Calculations on TaRu(110) surface (Cmmm, #65) (d_slab = 9.0 Å) with HSEsol yield a calculated bandgap of 0.00 eV.

With r2SCAN, we obtain for CaZnCl4 (I41/a, #88) a calculated bandgap of 5.21 eV.

With GAM, we obtain for CuIn2AsTe2 (I-4m2, #119) a calculated bandgap of 0.00 eV.

With HSE06, we obtain for Zr2Nb2C3 (C2/m, #12) a calculated bandgap of 0.00 eV.

Calculations on MnAs2F12 (P-1, #2) with LDA+U yield a calculated bandgap of 2.46 eV.

With HSE06, we obtain for Mn3P (I-4) a calculated bandgap of 0.00 eV. As measured, Mn3P (I-4) has a band gap of 0 eV (a metal, no gap).

Calculations on Cu2NiAsS4 (I-42m, #121) with PBEsol yield a calculated bandgap of 0.00 eV.

With HSE06, we obtain for WRu5Al4(101) surface (P4/mmm, #123) (d_slab = 11.7 Å) a calculated bandgap of 0.00 eV.

With r2SCAN, we obtain for ZrTiNb2N4(11-20) surface (P3m1, #156) (d_slab = 4.5 Å) a calculated bandgap of 0.00 eV.

Calculations on Na2TcI6 (R-3) with HSE06 yield a calculated bandgap of 0.00 eV.

With LDA, we obtain for A15 Nb3Ge (Pm-3n) a calculated bandgap of 0.00 eV. Experimentally, it has a band gap of 0 eV (a metal, no gap).

Calculations on Ti4Co (I4/m, #87) with PBEsol yield a calculated bandgap of 0.00 eV.

With HSEsol, we obtain for Ru4FeGa5(110) surface (P4/mmm, #123) (d_slab = 6.3 Å) a calculated bandgap of 0.00 eV.

Calculations on YRu2CP(100) surface (Cmcm, #63) (d_slab = 7.5 Å) with HSE06 yield a calculated bandgap of 0.00 eV.

Calculations on RbO2F2 (C2/m) with HSE06 yield a calculated bandgap of 0.00 eV.

With optB88-vdW, we obtain for MgSnPb3Se5 (Cm, #8) a calculated bandgap of 0.55 eV.